DFT results

We ran DFT-HSE06 on tetragonal CdPt5As (space group P4/mmm) and found that its lowest zone-center optical phonon frequency (negative if imaginary) is 68.43 cm^-1.
We ran AM05 on orthorhombic VSi2 (space group Fddd) (biaxially strained by -1.5% in the (100) plane) and found that its volume is 12.1 Å^3/atom. In experiments on unstrained VSi2 (P6422), the volume is 12.82 Å³/atom (diffraction).
We ran rVV10 on trigonal Pt5S3Se5Te2 (space group P3m1) and found that its N(E) within ~0.4 eV of E_F is 0.318 states/eV per atom.
We ran MACE-MPA-0 (machine-learned potential) on orthorhombic PdNi2AgCu2 (space group Cmmm) and found that its volume is 15.8 Å^3/atom.
When Ca2AuAs (space group Fm-3m) is calculated with AFQMC, the cohesive energy (E_coh) is 3.472 eV/atom.
We ran DFT-r2SCAN on orthorhombic NaK3Br4 (space group Cmmm) and found that its volume is 33.7 Å^3/atom.
When orthorhombic CoB (space group Pnma) (biaxially strained by -3% in the (010) plane) is calculated with DFT-r2SCAN (remark: without LO-TO splitting), the top zone-centre optical mode is 719 cm^-1.
When tetragonal Ba2SrMgO (space group P4/mmm) is calculated with DFT-HSE06, the volume is 33.6 Å^3/atom.
We ran DFT-PBEsol on KLi2PS4 (space group I-42m) and found that its elastic stiffness coefficient c13 is 19.34 GPa, its elastic stiffness coefficient c33 is 37.48 GPa, its elastic stiffness coefficient c44 is 16.74 GPa, its Poisson's ratio from the Hill-averaged bulk and shear moduli is 0.267, its polycrystalline longitudinal sound velocity is 5.049 km s⁻¹ and its polycrystalline transverse sound velocity is 2.847 km s⁻¹.
When tetragonal TaPd (space group P4/nmm) (under uniaxial strain of +1.6% in the [100] direction, other dimensions fixed) is calculated with EAM (force field) (remark: without LO-TO splitting), the top zone-centre optical mode is 156 cm^-1.
When MgB (space group R-3m) is calculated with DFT-r2SCAN, the a is 3.120 Å, the c-axis length is 17.90 Å, the density is 2.318 g/cm3 and the mean NN distance is 2.123 Å.
When GaAlPSb (space group Pmm2) is calculated with PET-MAD-S 1.6 (machine-learned potential), the bulk elastic modulus is 62 GPa.
We ran MACE-MPA-0 (machine-learned potential) on tetragonal In3IrAu2 (space group P4/mmm) (remark: doubtful: it relaxed to a cell whose proportions differ from the given one's by over 8%; without LO-TO splitting) and found that its top zone-centre optical mode is 147 cm^-1.
When orthorhombic CsAuZnTe2 (space group Cmme) is calculated with DFT-HSE06, the volume is 36.0 Å^3/atom.
We ran DFT-r2SCAN on Ga3Al2As2Sb3 (space group R3m) and found that its volume is 26.4 Å^3/atom.
When RuRh3 (space group Pmmm) is calculated with DFT-PBEsol, the elastic-constant Debye temperature T_D is 540.7 K. Experiment gives Rh0.75Ru0.25 (alloy, Fm-3m) a Debye temperature of 396.9 K (calorimetric, from 1.4 to 4.2 K data, low-temperature specific heat).
We ran rev-vdW-DF2 on cubic Ba2LaPdO6 (space group Fm-3m) (remark: doubtful: it includes the strain energy of another functional's geometry) and found that its formation energy is -2.35 eV/atom.
When hexagonal Ca3NiAl3Si2 (space group P-62m) is calculated with DFT-HSE06 (remark: doubtful: it includes the strain energy of another functional's geometry), the formation energy is -0.45 eV/atom.
We ran GW (G0W0@r2SCAN) on TiIrMgAl (space group F-43m) (on the lattice of TiIrZnAl) and found that its computed min. direct gap is 1.724 eV.
When tetragonal Cs2ThBr5I (space group I4mm) is calculated with DFT-PBEsol, the harmonic mean of the directional hole effective masses is 1.046 m₀.
We ran DFT-r2SCAN on tetragonal Ca2SrZr2O7 (space group I4/mmm) and found that its harmonic mean of the directional hole effective masses is 1.389 m₀.
We ran r2SCAN+rVV10 on Ta2V3Mn (space group R-3m) and found that its volume is 14.3 Å^3/atom.
When trigonal TiVN (space group P3m1) is calculated with DFT-HSE06, the bulk elastic modulus is 245 GPa.
We ran DFT-PBEsol on orthorhombic CoPd2Ni3As3 (space group Amm2) and found that its N(E) within ~0.4 eV of E_F is 0.508 states/eV per atom, its G_VRH is 38.64 GPa, its Hill Young's modulus E_H is 108.4 GPa, its highest phonon frequency at q = 0 for the cell used in the calculation is 281.8 cm^-1, its alloy formation enthalpy from the P-62m parent compounds CoNiAs and PdNiAs is -3.219 meV/atom and its Poisson's ratio from the Hill-averaged bulk and shear moduli is 0.403.